Calculated properties

ordered Si$_{0.5}$Ge$_{2.5}$N$_{4}$ (Pm), neutral N vacancy defect (site 3 of 8), cell size N$_{atoms}$ = 28 by DFT-r2SCAN -> calculated largest energy gap near the Fermi level 0.585 eV, calculated energy of the lowest unoccupied state relative to the highest occupied state 0.000 eV
ilmenite-type MgSnO3 (R-3), Sb substituting for Mg, 1 in 8 by DFT-PBEsol -> calculated largest energy gap near the Fermi level 1.354 eV, calculated energy of the lowest unoccupied state relative to the highest occupied state 0.000 eV [observed: MgSnO3 (phase not stated): optical gap = 3.38 eV (film, direct allowed, spray-deposited from 1:1 Mg:Sn solution, annealed at 500 C, Tauc plot)]
ZrHfCa$_{2}$S$_{6}$ (R3), neutral Ca self-interstitial, cell size N$_{atoms}$ = 30 by DFT-PBE -> calculated largest energy gap near the Fermi level 1.563 eV, calculated energy of the lowest unoccupied state relative to the highest occupied state 0.115 eV
SiSe2 (Ibam), B substituting for Si, 25% B by r²SCAN+D3(BJ) -> calculated largest energy gap near the Fermi level 1.317 eV, calculated energy of the lowest unoccupied state relative to the highest occupied state 0.000 eV [observed: undoped SiSe2 (phase not stated): band gap = 2.4 eV]
cubic perovskite NiKF$_{3}$, K-site Ba, 25% Ba-doped by DFT-r2SCAN (remark: doubtful: the cells may be in different spin or electronic states, so their differences needn't come from the stated change) -> calculated largest energy gap near the Fermi level 2.189 eV, calculated energy of the lowest unoccupied state relative to the highest occupied state 0.000 eV [observed: undoped NiKF3 (cubic perovskite, Pm-3m): band gap = 6.2 eV (approximate value)]
CrAgSe$_{2}$ (R3m) by PBE0 -> calculated largest energy gap near the Fermi level 1.542 eV, calculated energy of the lowest unoccupied state relative to the highest occupied state 1.542 eV, highest spin moment of any atom 3.234 Bohr magnetons [observed: band gap = 0.5 eV (ordered layered phase, single crystal, optical conductivity from reflectivity), ordered moment = 2.7 μB (for Cr, neutron diffraction)]
zincblende InAs, neutral As vacancy defect, cell size N$_{atoms}$ = 32 by DFT-PBEsol -> calculated largest energy gap near the Fermi level 0.442 eV, calculated energy of the lowest unoccupied state relative to the highest occupied state 0.000 eV [observed: undoped InAs (F-43m): band gap = 0.35 eV (298 K)]
ordered In$_{0.5}$Ga$_{0.5}$N (R3m) by HSEsol -> calculated largest energy gap near the Fermi level 1.055 eV, calculated energy of the lowest unoccupied state relative to the highest occupied state 1.055 eV [observed: In0.5Ga0.5N (alloy, wurtzite, P63mc): band gap = 1.75 eV (film, 295 K, optical absorption)]
InScY$_{2}$N$_{4}$ (R3m) by DFT-HSE06 -> calculated largest energy gap near the Fermi level 1.834 eV, calculated energy of the lowest unoccupied state relative to the highest occupied state 1.834 eV
CuAu-ordered GaP$_{0.5}$As$_{0.5}$, neutral Ga vacancy defect, cell size N$_{atoms}$ = 32 by PW91 -> calculated largest energy gap near the Fermi level 1.030 eV, calculated energy of the lowest unoccupied state relative to the highest occupied state 0.000 eV [observed: undoped GaP0.5As0.5 (alloy, F-43m): band gap = 2.0 eV (300 K)]
AlIn$_{4}$P$_{3}$As$_{2}$ (R3m), P-site C (next to 3 Al and 1 In), 11.1% C-doped by PBE+D3(BJ) -> calculated largest energy gap near the Fermi level 0.379 eV, calculated energy of the lowest unoccupied state relative to the highest occupied state 0.000 eV
smithsonite (ZnCO3) (R-3c), neutral C interstitial, 40-atom cell by HSEsol -> calculated largest energy gap near the Fermi level 3.636 eV, calculated energy of the lowest unoccupied state relative to the highest occupied state 3.636 eV
HfMg$_{2}$SiO$_{6}$ (R3), Hf-site Sb, 1/4 substitution by DFT-PBEsol -> calculated largest energy gap near the Fermi level 2.329 eV, calculated energy of the lowest unoccupied state relative to the highest occupied state 0.170 eV
In$_{2}$ScYN$_{4}$ (R$\bar{3}$m), Sc-site Mg, 1/4 substitution by DFT-PBEsol -> calculated largest energy gap near the Fermi level 1.881 eV, calculated energy of the lowest unoccupied state relative to the highest occupied state 0.000 eV
BaBe3O4 (P-62c), neutral Be vacancy (3-fold site), 64-atom cell by RPBE -> calculated largest energy gap near the Fermi level 4.339 eV, calculated energy of the lowest unoccupied state relative to the highest occupied state 0.367 eV
trigonal GeSb$_{4}$Te$_{7}$, Sb-site Ti (site 1 of 2), 8.33% Ti-doped by HSEsol (remark: doubtful: the step to a band edge, which was taken from another method's bands, may not hold here) -> calculated largest energy gap near the Fermi level 0.541 eV, calculated energy of the lowest unoccupied state relative to the highest occupied state 0.541 eV [observed: GeSb4Te7 (amorphous): optical gap = 0.5 eV (film, optical transmission)]